DFT results

Experiment gives CuBiS2 (Pnma) a volume of 21.85 Å³/atom (diffraction). r2SCAN+rVV10 gives CuBiS2 in R-3m, No. 166 an average volume per atom of 26.7 A^3/atom.
r2SCAN meta-GGA gives MnLaN2 in P1, No. 1 an average volume per atom of 14.9 A^3/atom.
r2SCAN meta-GGA predicts that LaIr3Pd2 in P6/mmm has an average volume per atom of 17.8 A^3/atom.
r2SCAN+rVV10 predicts that Bi6IrNi in C2/m, No. 12 has an average volume per atom of 27.8 A^3/atom.
r2SCAN+rVV10 gives C7H6N2O2S in Pna21, No. 33 an average volume per atom of 10.9 A^3/atom.
r2SCAN meta-GGA predicts that AuAg2Sc in Pmmn, No. 59 has an average volume per atom of 18.0 A^3/atom.
r2SCAN+U gives CoCaLiF6 in C2/c, No. 15 an average volume per atom of 12.2 A^3/atom.
Experimentally, PbSeO3 (P21/c) has a volume of 15.87 Å³/atom (diffraction). r2SCAN meta-GGA predicts that PbSeO3 in P21/c, No. 14 has an average volume per atom of 16.1 A^3/atom.
r2SCAN meta-GGA predicts that NdLi3Se3 in R-3, No. 148 has an average volume per atom of 23.4 A^3/atom.
r2SCAN meta-GGA predicts that Pd4Ca3Sb2 in C2/m, No. 12 has an average volume per atom of 22.6 A^3/atom.
r2SCAN+U predicts that AmMnSr2O6 in Fm-3m, No. 225 has an average volume per atom of 13.4 A^3/atom.
r2SCAN meta-GGA predicts that Sn2MoNb5 in P-4m2, No. 115 has an average volume per atom of 18.2 A^3/atom.